First-principles data

compound  symmetry  system  functional  remark  result  observed
rock-salt OZn  -  at 3 GPa  HSE06@PBE  -  computed minimum vertical band gap 3.955 eV  OZn (P63mc) at ambient pressure: band gap 3.2 eV (bulk)
rock-salt LiCl  Fm-3m  +1.5% biaxial strain in the (110) plane  LDA  -  computed VBM–CBM gap 5.92 eV  unstrained LiCl (rock salt, Fm-3m): band gap 9.4 eV (mostly low-temperature values)
Al₂Cu₃O₆Rh  C2/m  -  AM05  doubtful: it includes the strain energy of another functional's geometry  ΔHf -1.57 eV/atom  -
O3-NaCoO2  R-3m  -  LDA  -  volume per atom 8.9 Å³ per atom  -
rutile O₂Sn  -  +0.75% isotropic strain within the (001) plane  HSE06  -  computed VBM–CBM gap 2.55 eV  unstrained O2Sn (P42/mnm): band gap 3.6 eV (300 K, optical)
rock-salt BaS  Fm3̄m  +0.75% isotropic strain within the (111) plane  PET-OMat-S+D3(BJ) (machine-learned potential)  -  orientation-averaged phonon thermal conductivity at 300 K 7.146 W/(m K); lattice thermal conductivity perpendicular to the c axis at 300 K 7.189 W/(m K); κph ∥ c at 300 K 7.060 W/(m K); average lattice thermal conductivity of the isotopically pure crystal at 300 K 7.187 W/(m K)  -
AlNaSi  P4/nmm  -1% isotropic strain within the (001) plane  SevenNet-0 (machine-learned potential)  -  volume per atom 21.1 Å³ per atom  unstrained AlNaSi (P4/nmm): volume 21.03 Å³/atom (diffraction)
B2 AuY  Pm3̄m  -  r²SCAN  -  electronic density of states near the Fermi level (within about 0.2 eV) 0.526 states/eV per atom; average band velocity magnitude at EF 6.905 10⁵ m/s; Voigt–Reuss–Hill shear modulus 32.53 GPa; Young's modulus E in the Hill approximation 87.59 GPa; elastic stiffness coefficient c11 134.2 GPa; elastic stiffness coefficient c12 75.39 GPa  -
B2 AlNi  -  -  PBE  -  elastic stiffness coefficient c44 117.9 GPa; Poisson's ratio (Hill) 0.307; longitudinal wave speed cL in a polycrystal 6.574 km s⁻¹; speed of sound (shear waves, polycrystal) 3.470 km s⁻¹; Debye temperature derived from elastic moduli 502.9 K  C44 113 GPa (β2 (CsCl type), single crystal, 298 K), Poisson's ratio 0.307
body-centered cubic Nb  -  -  LAK  -  bulk modulus B0 158 GPa  bulk modulus 170 GPa
B₆MgY₂  R3̄m  -  MS2  -  electronic density of states near the Fermi level (within about 0.4 eV) 0.287 states/eV per atom  -
Al₃NiPtRh  P4mm  -  r²SCAN  -  phonon-limited in-plane resistivity ρab at 300 K 12.97 μΩ cm; ρc (phonon-limited, 300 K) 12.98 μΩ cm; electron-phonon interaction constant lambda 0.476; electron mean free path at 300 K 16.05 nm  -
CN₂VZr₂  P3̄m1  -  r²SCAN  doubtful  a-axis lattice constant 3.192 angstrom; cell length c 7.631 angstrom; volumetric mass density 6.745 g/cm3; nearest-neighbor distance averaged over all atoms 2.217 angstrom  -
AuPdSbSn  P3m1  -  PBEsol  -  min. optical phonon freq. at Γ (imag. as negative) 65.90 cm-1; phonon-limited in-plane resistivity ρab at 300 K 12.81 μΩ cm; ρc (phonon-limited, 300 K) 20.42 μΩ cm; electron-phonon interaction constant lambda 0.501; electron mean free path at 300 K 8.388 nm  -
Pd₅Sr  P6/mmm  using the SrAg₅ cell parameters  rev-vdW-DF2  -  computed VBM–CBM gap 0.00 eV  -
GeSSe  P3m1  -  r²SCAN+D3(BJ)  -  electron effective mass m* 0.32 m0  -
wurtzite AlN  P63mc  +2% biaxial strain in the (0001) plane  PBEsol  -  relative change in the (0001) interplanar spacing -1.266 %  -
LuN₂Ti  P4/mmm  -  PW91  doubtful: it includes the strain energy of another functional's geometry  mixing enthalpy with respect to Fm3̄m LuN and Fm3̄m TiN 154.1 meV per atom  -
antifluorite Mg₂Sn  Fm3̄m  +2% isotropic strain within the (001) plane  PBEsol  -  min. optical phonon freq. at Γ (imag. as negative) 180.6 cm-1  -
CdI2  R-3m  -  vdW-DF-cx  -  volume per atom 35.5 Å³ per atom  CdI2 (P3m1): volume 35.45 Å³/atom (diffraction)
inverse perovskite AuK₃O  -  -0.5% isotropic strain within the (001) plane  PBEsol  -  Voigt–Reuss–Hill shear modulus 12.93 GPa; Young's modulus E in the Hill approximation 32.38 GPa; E_strained − E_unstrained 0.257 meV per atom; mean in-plane stress σ∥ (positive = tensile) -0.267 GPa; Poisson's ratio (Hill) 0.253  -
Si₂WZr  P6̄m2  -  PET-OMat-S (machine-learned potential)  -  volume per atom 17.5 Å³ per atom  -
Al₃Mo₂  I4/mmm  -  PBE  -  electronic density of states near the Fermi level (within about 0.2 eV) 0.538 states/eV per atom  -
Li₂O  Fm3̄m  at 3 GPa  PBEsol  -  volume per atom 7.8 Å³ per atom  Li2O (Fm-3m) at ambient pressure: volume 8.22 Å³/atom (diffraction)
zinc-blende GaN  F4̄3m  -  PBE+D3(BJ)  -  directionally averaged hole effective mass (harmonic mean) 0.321 m0  GaN (zincblende, wurtzite): hole mass 0.6 m_e (300 K)
ordered ZnS₀.₅Se₀.₅  P4̄m2  (001) biaxial strain, ε∥ = +4.5%, ε⊥ = 0  r²SCAN+D3(BJ)  -  E_strained − E_unstrained 38.05 meV per atom; mean in-plane stress σ∥ (positive = tensile) 6.035 GPa  -
BeCuS₂  P4̄m2  -  PBEsol  -  Debye temperature derived from elastic moduli 418.2 K  -
B2 RhY  Pm-3m  -  PBEsol  -  volumetric mass density 8.236 g/cm3; nearest-neighbor distance averaged over all atoms 2.929 angstrom; a-axis lattice constant 3.382 angstrom; Y-site bond length averaged over the 8 nearest neighbours 2.929 angstrom  a = 3.41 Å (CsCl type, 298 K)
white tin (Sn)  -  at 3 GPa  MACE-MPA-0 (machine-learned potential)  without LO-TO splitting  highest phonon wavenumber at q = 0 (without LO–TO splitting) 129 cm-1  Sn (beta-Sn, body-centred tetragonal, I41/amd) at ambient pressure: highest zone-centre phonon 125.1 cm⁻¹ (300 K, Raman scattering)
rhombohedral BaTiO3  R3m  at 2.5 GPa  PBEsol  -  min. optical phonon freq. at Γ (imag. as negative) 160.0 cm-1  -
HfIr3  Pm-3m  +1.2% biaxial strain in the (001) plane  PBEsol  -  ρ0λ within the basal plane 8.212 10⁻¹⁶ Ω m²; ρ0λ along c 7.369 10⁻¹⁶ Ω m²; E_strained − E_unstrained 5.775 meV per atom; mean in-plane stress σ∥ (positive = tensile) 5.019 GPa  -
W2CSi  Pmm2  -  MACE-MPA-0 (machine-learned potential)  without LO-TO splitting  highest phonon wavenumber at q = 0 (without LO–TO splitting) 372 cm-1  -